First-principles data

Task: estimate the GGA-PBEsol result for SrAlB2O6 [R-3] (at 2 GPa).
Answer: near-Fermi-level density of states (DOS, window half-width ≈ 0.2 eV) 0.944 states/eV per atom

Task: estimate the HSE result for Ti2Ni7 [Fmmm].
Answer: near-Fermi-level density of states (DOS, window half-width ≈ 0.2 eV) 0.545 states/eV per atom

Task: estimate the rev-vdW-DF2 result for Ba2PtNiSb2 [P-6m2] (remark: doubtful: it includes the strain energy of another functional's geometry).
Answer: formation energy from the elements -0.8 eV atom⁻¹

Task: estimate the SevenNet-0 (machine-learned potential) result for Ni8In2Sb [C2/m] (remark: without LO-TO splitting).
Answer: ω_max(Γ) 382 cm-1

Task: estimate the HSE result for Zr2TiCN2 [P3m1] (remark: doubtful: it includes the strain energy of another functional's geometry).
Answer: formation energy from the elements -1.6 eV atom⁻¹

Q: What does r²SCAN give for KTlAu2I4 [I222] (-1.2% biaxial strain in the (010) plane)?
A: The atomic volume is 39 Å^3/atom.

Q: What does GGA-PBEsol give for CrPt6Mn [P4/mmm]?
A: The formation energy from the elements is -0.3 eV atom⁻¹.

Task: estimate the HSE06+D3(BJ) result for Si2H7N3O2 [P-1].
Answer: atomic volume 11 Å^3/atom

Q: What does r²SCAN give for Y2RuZnC [P4/mmm]?
A: The near-Fermi-level density of states (DOS, window half-width ≈ 0.2 eV) is 0.268 states/eV per atom.

Q: What does PBEsol+D3 give for Ga4NP2As [Cm] (+3% uniaxial strain along [001], other dimensions held)?
A: The calculated electronic band gap is 0.0 eV.

Task: estimate the r2SCAN0 result for B20 RuGe [P213] (-0.75% uniaxial strain along [001]) (remark: doubtful).
Answer: calculated electronic band gap 1.4 eV
As measured, unstrained RuGe (B20 cubic, P213) has a band gap of 0.15 eV (ceramic, electrical resistivity).

Task: estimate the optB88-vdW result for Mo4AlGeC2 [P-6m2] (+2.4% biaxial strain in the (10-10) plane).
Answer: near-Fermi-level density of states (DOS, window half-width ≈ 0.2 eV) 0.614 states/eV per atom

Task: estimate the HSE06+BSE result for BPH5Br [Cmc21].
Answer: optical transition energy (median) 7.691 eV

Q: What does rVV10 give for C20H8N2S4 [P21] (at 3 GPa)?
A: The lowest Γ-point phonon frequency excluding acoustic modes (imaginary reported as negative) is 16.55 cm-1.

Task: estimate the HSE result for Cs2NiBrCl5 [I4mm] (+1.2% biaxial strain in the (001) plane).
Answer: calculated electronic band gap 1.7 eV

Q: What does r²SCAN give for KInS2 [Pna21] (+1% biaxial strain in the (100) plane)?
A: The longest S–neighbour distance in the first coordination sphere is 2.502 angstrom and the perpendicular strain ε⊥ along the (100) normal is -0.827 %.

Task: estimate the HSE result for MgAlNO [Pmc21].
Answer: me* 0.31 m_e

Q: What does GFN1-xTB (tight binding) give for IrRu8 [I4/mmm]?
A: The atomic volume is 14 Å^3/atom.

Task: estimate the r²SCAN result for ordered Hf2NiAs0.75P0.25 [Cm].
Answer: formation energy from the elements -0.9 eV atom⁻¹

Task: estimate the GGA-PBEsol result for ordered Mg0.5Zn0.5O [R3m].
Answer: formation energy from the elements -2.0 eV atom⁻¹

Q: What does LDA give for MgHg5SeTe5 [P3m1] (-2.25% uniaxial strain along [1-100])?
A: The calculated electronic band gap is 0.0 eV.

Q: What does GGA-PBEsol give for NaMoGa2F6 [Fm-3m] (remark: doubtful)?
A: The mh* (harmonic average over directions) is 6.418 m_e.

Q: What does PET-OMat-S (machine-learned potential) give for AgNaIn2S4 [I-42m]?
A: The B0 is 43 GPa.

Task: estimate the GGA-PBEsol result for Nb5CoSi2 [P-4m2].
Answer: elastic modulus C33 401.4 GPa, elastic modulus C44 56.63 GPa, ν_VRH 0.317, isotropic aggregate VP 6.293 km s⁻¹, polycrystalline transverse sound velocity 3.256 km s⁻¹ and θD from elastic constants 437.4 K

Q: What does HSE06+D3 give for chlorogermane (GeH3Cl) [Cmc21] (at 1 GPa)?
A: The longest Ge–neighbour distance in the first coordination sphere is 1.512 angstrom and the dilatation ΔV/V is -11.00 %.

Task: estimate the r2SCAN+rVV10 result for ordered CdS0.25Se0.75 [Pmm2] (on the lattice of Hg4SSe3).
Answer: mh* (harmonic average over directions) 0.267 m_e

Q: What does HSE give for CsKInBi [R3m] (at 1.5 GPa)?
A: The calculated minimum direct band gap is 1.068 eV and the mh* (harmonic average over directions) is 0.582 m_e.

Task: estimate the GGA-PBEsol result for Cd5OSe4 [I-4m2].
Answer: G_VRH 14.03 GPa, Hill Young's modulus EH 38.98 GPa, elastic modulus C11 89.47 GPa, elastic modulus C12 44.85 GPa and elastic modulus C13 52.50 GPa

Q: What does GGA-PBEsol give for Y2Pt5P2 [P4/mmm]?
A: The formation energy from the elements is -1.0 eV atom⁻¹.

Q: What does GGA-PBEsol give for ordered ZnSn0.75Si0.25P2 [C2]?
A: The atomic volume is 21 Å^3/atom.

Task: estimate the MS0 result for Hf4CN3 [Cmmm] (on the lattice of Ti4CN3).
Answer: near-Fermi-level density of states (DOS, window half-width ≈ 0.2 eV) 0.215 states/eV per atom

Task: estimate the LDA result for ScTiCu4Ga2 [P4/mmm].
Answer: near-Fermi-level density of states (DOS, window half-width ≈ 0.2 eV) 0.694 states/eV per atom, spin polarisation near the Fermi level 10.45 % and highest spin magnetic moment among all atomic sites 0.184 Bohr magnetons